Calculated properties

formula & symmetry & system & method & result & experimental value \\
\hline
Sr2TiNbO6 & P4/mmm, no. 123 & (001) biaxial strain, ε = +0.5% & GGA-PBEsol & a-axis lattice constant 3.983 Å; c 7.897 Å; ρ_calc 5.461 g/cm³; mean nearest-neighbour distance 2.128 Å; d_min(O–first shell) 1.961 Å; distance from O to its farthest first-shell neighbor 1.991 Å & - \\
simple cubic Sb & - & - & GGA-PBE & a-axis lattice constant 3.103 Å; ρ_calc 6.768 g/cm³; mean nearest-neighbour distance 3.103 Å; d_min(Sb–first shell) 3.103 Å; distance from Sb to its farthest first-shell neighbor 3.103 Å & a = 3.16 Å (diffraction); Sb (α, R-3m): density 6.68 g/cm³ \\
Ni2S3O9 & P63/m & - & PBE+U & a-axis lattice constant 7.843 Å; c 7.528 Å & - \\
Ru4Ge3C & R3, no. 146 & uniaxial strain ∥ [0001]: +1% & GGA-PBE & a-axis lattice constant 7.054 Å; c 7.786 Å; ρ_calc 9.415 g/cm³; mean nearest-neighbour distance 2.196 Å; d_min(C–first shell) 2.049 Å; distance from C to its farthest first-shell neighbor 2.136 Å & - \\
Cu7Zn & P2/m, no. 10 & (001) biaxial strain, ε = +0.8% & GGA-PBE & a-axis lattice constant 4.502 Å; lattice constant b 2.623 Å; c 8.528 Å; ρ_calc 8.553 g/cm³; mean nearest-neighbour distance 2.572 Å; d_min(Cu–first shell) 2.560 Å & - \\
Ba2RuNbO6 & P4/mmm & - & r²SCAN & a-axis lattice constant 4.074 Å; c 8.073 Å; ρ_calc 6.998 g/cm³; mean nearest-neighbour distance 2.160 Å; d_min(O–first shell) 1.958 Å; distance from O to its farthest first-shell neighbor 2.078 Å & - \\
Sn3Si3C4Ge2 & P3m1, no. 156 & uniaxial strain ∥ [1-100]: -4.5% & rev-vdW-DF2 & a-axis lattice constant 3.258 Å; c 20.67 Å; ρ_calc 5.380 g/cm³; mean nearest-neighbour distance 2.108 Å; d_min(C–first shell) 1.879 Å; distance from C to its farthest first-shell neighbor 2.172 Å & - \\
51R-SiC & R3m, no. 160 & (0001) biaxial strain, ε = +2% & GGA-PBEsol & a-axis lattice constant 3.140 Å; c 127.9 Å; ρ_calc 3.110 g/cm³; mean nearest-neighbour distance 1.894 Å; d_min(Si–first shell) 1.891 Å; distance from Si to its farthest first-shell neighbor 1.915 Å & unstrained SiC (51R(2), R3m): a = 3.079, c = 128.437 Å (hexagonal axes); unstrained SiC (51R, R3m): density 3.218 g/cm³ (300 K) \\
FeB-type ZrSi & - & (001) biaxial strain, ε = +3% & GGA-PBEsol & a-axis lattice constant 7.153 Å; lattice constant b 3.885 Å; c 5.199 Å; ρ_calc 5.485 g/cm³; mean nearest-neighbour distance 2.615 Å; d_min(Si–first shell) 2.504 Å & ZrSi (Pnma): a = 6.968, b = 3.778, c = 5.291 Å (diffraction, on the paper's own axes); unstrained ZrSi (B27 orthorhombic, Pnma): density 5.56 g/cm³ \\
SnPtS4 & P3m1, no. 156 & uniaxial strain ∥ [11-20]: -1.6% & PBE+D3(BJ) & a-axis lattice constant 3.603 Å; c 10.99 Å; ρ_calc 6.003 g/cm³; mean nearest-neighbour distance 2.472 Å; d_min(S–first shell) 2.390 Å; distance from S to its farthest first-shell neighbor 2.572 Å & - \\
CsK3Hg4Sb4 & P2/m, no. 10 & uniaxial strain ∥ [100]: +4.5% & GGA-PBE & a-axis lattice constant 8.895 Å; lattice constant b 4.811 Å; c 10.87 Å; ρ_calc 5.494 g/cm³; mean nearest-neighbour distance 3.203 Å; d_min(Hg–first shell) 2.865 Å & - \\
Al3PAs2 & Cmc21, no. 36 & uniaxial strain ∥ [010]: +1.5% & GGA-PBEsol & a-axis lattice constant 11.80 Å; lattice constant b 6.953 Å; c 6.480 Å; ρ_calc 3.269 g/cm³; mean nearest-neighbour distance 2.403 Å; d_min(P–first shell) 2.374 Å & - \\
orthorhombic tridymite (SiO2) & C2221, no. 20 & uniaxial strain ∥ [001]: +2% & GGA-PBE & a-axis lattice constant 5.088 Å; lattice constant b 8.846 Å; c 8.564 Å; ρ_calc 2.071 g/cm³; mean nearest-neighbour distance 1.620 Å; d_min(Si–first shell) 1.616 Å & SiO2 (C2221): a = 5.034, b = 8.755, c = 8.212 Å (diffraction, on the paper's own axes); unstrained SiO2 (α-tridymite, C2221): density 2.26 g/cm³ (natural mineral) \\
SrZnSe2 & P3m1, no. 156 & at 0.5 GPa & GGA-PBE & a-axis lattice constant 4.398 Å; c 7.567 Å; ρ_calc 4.073 g/cm³; mean nearest-neighbour distance 2.605 Å; average Se-site bond length (first coordination sphere) 2.681 Å & - \\
IrNi2Cu2Al5 & Cm, no. 8 & (001) biaxial strain, ε = -1% & GGA-PBE & a-axis lattice constant 11.92 Å; lattice constant b 3.994 Å; c 6.817 Å; ρ_calc 6.899 g/cm³; mean nearest-neighbour distance 2.449 Å; d_min(Al–first shell) 2.371 Å & - \\
2H delafossite CuAlO2 & - & at 12 GPa & GGA-PBEsol & a-axis lattice constant 2.779 Å; c 11.17 Å; ρ_calc 5.447 g/cm³; mean nearest-neighbour distance 1.839 Å; d_min(Al–first shell) 1.872 Å; distance from Al to its farthest first-shell neighbor 1.872 Å & CuAlO2 (delafossite, 2H, P63/mmc) at ambient pressure: a = 2.863, c = 11.314 Å; CuAlO2 (rhombohedral, R-3m) at ambient pressure: density 5.104 g/cm³ (X-ray) \\
WMoS3Se & P3m1, no. 156 & (0001) biaxial strain, ε = -1.5% & PBE+D3(BJ) & a-axis lattice constant 3.135 Å; c 12.33 Å; ρ_calc 7.200 g/cm³; mean nearest-neighbour distance 2.417 Å; d_min(W–first shell) 2.396 Å; distance from W to its farthest first-shell neighbor 2.518 Å & - \\
Zr3Ga2 & P4/mbm, no. 127 & (001) biaxial strain, ε = +0.75% & GGA-PBEsol & a-axis lattice constant 7.321 Å; c 3.626 Å; ρ_calc 7.060 g/cm³; mean nearest-neighbour distance 2.698 Å; d_min(Zr–first shell) 2.756 Å; distance from Zr to its farthest first-shell neighbor 3.249 Å & unstrained Zr3Ga2 (P4/mbm): a = 7.349, c = 3.692 Å (diffraction) \\
LiVSe2 & R-3m & at 4 GPa & GGA-PBEsol & a-axis lattice constant 3.583 Å; c 18.20 Å; ρ_calc 5.314 g/cm³; mean nearest-neighbour distance 2.544 Å; d_min(Li–first shell) 2.610 Å; distance from Li to its farthest first-shell neighbor 2.610 Å & - \\
YLuTa2O8 & C2, no. 5 & - & GGA-PBE & a-axis lattice constant 6.983 Å; lattice constant b 10.98 Å; c 5.072 Å; ρ_calc 8.505 g/cm³; mean nearest-neighbour distance 1.972 Å; cell angle beta (conventional cell) 130.8 ° & - \\
TaRhCo2 & P4/mmm & - & GGA-PBEsol & a-axis lattice constant 3.704 Å; c 3.648 Å; ρ_calc 13.33 g/cm³; mean nearest-neighbour distance 2.599 Å & - \\
Si6GeSn5 & P3m1, no. 156 & (0001) biaxial strain, ε = -3% & GGA-PBE & a-axis lattice constant 4.089 Å; c 21.15 Å; ρ_calc 4.525 g/cm³; mean nearest-neighbour distance 2.474 Å; d_min(Sn–first shell) 2.554 Å; distance from Sn to its farthest first-shell neighbor 2.851 Å & - \\
Cu2CrP2O8 & P-1, no. 2 & - & PBE+U & a-axis lattice constant 5.108 Å; lattice constant b 5.699 Å; c 6.225 Å & - \\
Ta2Nb2AsBi3 & C2, no. 5 & - & DFT-LDA & a-axis lattice constant 5.218 Å; lattice constant b 12.20 Å; c 5.206 Å; ρ_calc 12.52 g/cm³; mean nearest-neighbour distance 2.710 Å; cell angle beta (conventional cell) 90.02 ° & - \\
Cr3Si-type Nb3Pt & - & at 2 GPa & GGA-PBEsol & a-axis lattice constant 5.112 Å; ρ_calc 11.78 g/cm³; mean nearest-neighbour distance 2.631 Å; d_min(Pt–first shell) 2.858 Å; distance from Pt to its farthest first-shell neighbor 2.858 Å; volumetric change -0.874 % & Nb3Pt (A15, Pm-3n) at ambient pressure: a = 5.155 Å; Nb3Pt (Pm-3n) at ambient pressure: density 11.5 g/cm³ \\
Mg2Zn3O5 & R3m, no. 160 & (0001) biaxial strain, ε = -0.8% & GGA-PBE & a-axis lattice constant 3.243 Å; c 40.16 Å; ρ_calc 4.424 g/cm³; mean nearest-neighbour distance 1.990 Å; d_min(Mg–first shell) 1.977 Å; distance from Mg to its farthest first-shell neighbor 1.994 Å & - \\
rutile PtO2 & - & - & GGA-PBEsol & a-axis lattice constant 4.515 Å; c 3.198 Å; ρ_calc 11.57 g/cm³; mean nearest-neighbour distance 1.977 Å & a = 4.485, c = 3.13 Å (powder); PtO2 (P-3m1): density 10.2 g/cm³ \\
GeBiInTe4 & - & freestanding sheet & GGA-PBE & a-axis lattice constant 4.305 Å; mean nearest-neighbour distance 2.977 Å; thickness d from the bottommost to the topmost atom 11.01 Å; d_min(Ge–first shell) 2.851 Å; distance from Ge to its farthest first-shell neighbor 2.851 Å & - \\
ScPb2TaO6 & Pmm2, no. 25 & (001) biaxial strain, ε = +1% & GGA-PBEsol & a-axis lattice constant 4.072 Å; lattice constant b 5.826 Å; c 5.796 Å; ρ_calc 8.892 g/cm³; mean nearest-neighbour distance 2.083 Å; d_min(Pb–first shell) 2.286 Å & - \\
Sr2HgB2O6 & R-3m & -2% biaxial strain in the (0001) plane & r²SCAN & a-axis lattice constant 5.161 Å; c 18.40 Å; ρ_calc 5.792 g/cm³; mean nearest-neighbour distance 1.695 Å; d_min(B–first shell) 1.376 Å; distance from B to its farthest first-shell neighbor 1.376 Å & - \\
YAlO3 & Imma, no. 74 & uniaxial strain ∥ [001]: +1.5% & GGA-PBEsol & a-axis lattice constant 5.179 Å; lattice constant b 7.367 Å; c 5.316 Å; ρ_calc 5.366 g/cm³; mean nearest-neighbour distance 1.964 Å; d_min(Y–first shell) 2.238 Å & YAlO3 (orthorhombic, Pnma): density 5.35 g/cm³ (single crystal, undoped) \\
WMoS2Te2 & P-6m2, no. 187 & uniaxial strain ∥ [1-100]: -3% & rVV10 & a-axis lattice constant 3.322 Å; c 13.51 Å; ρ_calc 7.563 g/cm³; mean nearest-neighbour distance 2.588 Å; d_min(Te–first shell) 2.720 Å; distance from Te to its farthest first-shell neighbor 2.740 Å & - \\